Calculated properties

ZrNbCSi (space group P-3m1) | hybrid DFT (HSE06) | cell volume per atom 14.8 Å^3/atom
cesium nitrate (space group R32) | hybrid DFT (HSE06) | electron band mass 1.45 m₀
α-copper gallium oxide, biaxial ε∥ = -0.5%, (10-10) plane | DFT (r2SCAN) | computed VBM–CBM gap 1.34 eV; vs lab value: unstrained CuGaO2 (R-3m): band gap 2.55 eV (powder, optical absorption)
cesium hexafluoroiodate(V) (space group R-3m) | DFT (PBEsol) (remark: without LO-TO splitting) | highest optical phonon frequency at Γ 559 cm-1